Computed values

Task: estimate the GW (G₀W₀@PBEsol) result for 2H-silicon carbide (uniaxial strain ε = -0.75% along [11-20]).
Answer: computed band gap 3.06 eV
Experiment gives unstrained SiC (P63mc) a band gap of 3.33 eV (optical).

Task: estimate the HSE03 result for La2ScAlO6 [#123] (at p = 2.5 GPa).
Answer: computed band gap 4.10 eV

Task: estimate the PBE0 result for Nb2AsP [#9] (-1.6% equibiaxial strain in (001)).
Answer: computed band gap 0.00 eV

Q: What does HSE03 give for Ba2HfTiO6 [#25] (at p = 3 GPa)?
A: The computed band gap is 3.67 eV.
When BaHf0.5Ti0.5O3 (alloy, amorphous) is measured, the optical gap is 4.6 eV (film, spectroscopic ellipsometry).

Task: estimate the HSE06@PBE result for AlGaO3 [#148] (-1.5% equibiaxial strain in (0001)).
Answer: computed band gap 6.15 eV
When AlGaO3 (alloy, R-3c) is measured, the band gap is 6.45 eV (film, XPS energy-loss onset).

Q: What does vdW-DF-C09 give for MoAl5 [#182] (uniaxial strain ε = +1% along [0001])?
A: The computed band gap is 0.00 eV.

Task: estimate the DFT (PBE) result for Ce2Al2GeSi [#44] (uniaxial strain ε = +1% along [001]).
Answer: computed band gap 0.00 eV

Task: estimate the HSE06@PBE result for α-cristobalite germanium dioxide [#92].
Answer: computed band gap 5.35 eV
In experiments on GeO2 (rutile, P42/mnm), the band gap is 4.68 eV (10 K, optical absorption).